Calculated properties

Zr2Ti2PbAs [I4mm, #107], lattice parameters set to Zr2Ti2PbSb values
functional: vdW-DF-C09
density of states within about 0.2 eV of the Fermi level: 0.910 states/eV per atom

Zr3S4Te2 [P3m1, #156], under biaxial strain of -3% in the (0001) plane, other dimensions fixed
functional: HSE06+D3(BJ)
density of states within about 0.2 eV of the Fermi level: 0.212 states/eV per atom
energy relative to the unstrained cell: 20.37 meV/atom
mean in-plane stress, positive in tension: -4.589 GPa

Ru5Rh3 [Amm2, #38]
functional: r2SCAN+SOC
density of states within about 0.2 eV of the Fermi level: 0.979 states/eV per atom

MgTi4AlC2 [P-6m2]
functional: r2SCAN+SOC
density of states within about 0.2 eV of the Fermi level: 0.536 states/eV per atom

MoZrCrRu [P4mm, #99]
functional: DFT (r2SCAN)
density of states within about 0.2 eV of the Fermi level: 0.456 states/eV per atom
mean Fermi velocity: 3.511 10⁵ m/s

AuBiOS [Cmme, #67]
functional: SCAN
density of states within about 0.2 eV of the Fermi level: 0.038 states/eV per atom

YSc2S3 [P-3m1]
functional: DFT (PBEsol)
density of states within about 0.2 eV of the Fermi level: 0.475 states/eV per atom
shear modulus (Hill average): 56.12 GPa
Young's modulus (Hill average): 143.4 GPa
elastic constant C11: 178.2 GPa
elastic constant C12: 55.86 GPa
elastic constant C13: 87.34 GPa

HfRhNiSn [F-43m]
functional: DFT (PBEsol)
density of states within about 0.2 eV of the Fermi level: 0.673 states/eV per atom
mean Fermi velocity: 3.436 10⁵ m/s
shear modulus (Hill average): 35.34 GPa
Young's modulus (Hill average): 99.64 GPa
elastic constant C11: 200.6 GPa
elastic constant C12: 175.1 GPa

NbRhAl2 [P4/mmm, #123]
functional: DFT-LDA
density of states within about 0.2 eV of the Fermi level: 0.385 states/eV per atom
mean Fermi velocity: 4.873 10⁵ m/s

InSnSb [P3m1], +0.75% uniaxial strain along [0001]
functional: DFT (PBEsol)
density of states within about 0.2 eV of the Fermi level: 0.398 states/eV per atom
mean Fermi velocity: 8.915 10⁵ m/s

Hf2NbMo3 [R-3m]
functional: OFR2
density of states within about 0.2 eV of the Fermi level: 0.581 states/eV per atom

TaCoAl5 [P4/mmm, #123]
functional: optB88-vdW
density of states within about 0.2 eV of the Fermi level: 0.495 states/eV per atom

MoTi3C2Si2 [Pmm2, #25]
functional: r2SCAN+SOC
density of states within about 0.2 eV of the Fermi level: 0.530 states/eV per atom

face-centered cubic platinum, +3% uniaxial deformation along [111]
functional: SCAN+rVV10
density of states within about 0.2 eV of the Fermi level: 1.538 states/eV per atom
mean Fermi velocity: 4.802 10⁵ m/s
Drude plasma energy (mean over directions): 9.382 eV
Drude plasma energy (in the basal plane): 9.716 eV
Drude plasma energy (along c): 8.673 eV
resistivity times mean free path, ρλ (mean over directions): 3.616 10⁻¹⁶ Ω m²
expt.: unstrained Pt (Fm-3m): plasma energy 5.1 eV, plasma energy 5.15 eV (Drude fit by eye to infrared optical constants); unstrained Pt (fcc, Fm-3m): plasma energy 5.15 eV (optical)

Ni5SiAs [P4/mmm, #123], +0.5% uniaxial deformation along [001]
functional: DFT (PBEsol)
density of states within about 0.2 eV of the Fermi level: 0.546 states/eV per atom
energy relative to the unstrained cell: 0.054 meV/atom
uniaxial stress, positive in tension: 0.411 GPa

Hf2Sn [Cmmm, #65]
functional: DFT-LDA
density of states within about 0.2 eV of the Fermi level: 0.694 states/eV per atom